Simulation summary

Task: estimate the DFT-PBEsol result for SrPbTeO6 [P312].
Answer: volume 15.3 Å³/atom

Task: estimate the DFT-HSE06 result for hafnon (hafnium orthosilicate).
Answer: volume 10.7 Å³/atom
In the lab, it shows a volume of 10.73 Å³/atom (diffraction).

Q: What does WC give for Co4Si [I4/m, no. 87] (parallel magnetic moments)?
A: The volume is 10.4 Å³/atom.

Task: estimate the TM result for Y2NP [P4/nmm, no. 129] (at p = 2 GPa).
Answer: volume 19.4 Å³/atom

Q: What does DFT-r2SCAN give for Ti3MoCo2Si2Ge [Pm, no. 6]?
A: The volume is 13.7 Å³/atom.

Task: estimate the MACE-MPA-0 (machine-learned potential) result for Sc5Pt4Zn [P4/mmm, no. 123].
Answer: volume 18.0 Å³/atom

Q: What does DFT-HSE06 give for Mg4ZnCdO6 [C2] (+1% uniaxial strain along [010])?
A: The volume is 10.1 Å³/atom.

Task: estimate the MACE-MPA-0 (machine-learned potential) result for RuFe2ZnC [P4/mmm, no. 123].
Answer: volume 11.7 Å³/atom

Q: What does DFT-PBEsol give for SrAuSn2 [Cmcm, no. 63] (+1% uniaxial strain parallel to [100])?
A: The volume is 27.0 Å³/atom.

Q: What does HSE06+D3 give for krypton [Fm-3m, no. 225]?
A: The volume is 54.8 Å³/atom.

Task: estimate the PET-OMAD-S (machine-learned potential) result for PbZn7O8 [P3m1, no. 156].
Answer: volume 12.7 Å³/atom

Task: estimate the DFT-PBEsol result for Mn3Al2B2 [Cmmm, no. 65] (AFM, alternating (001) planes).
Answer: volume 9.8 Å³/atom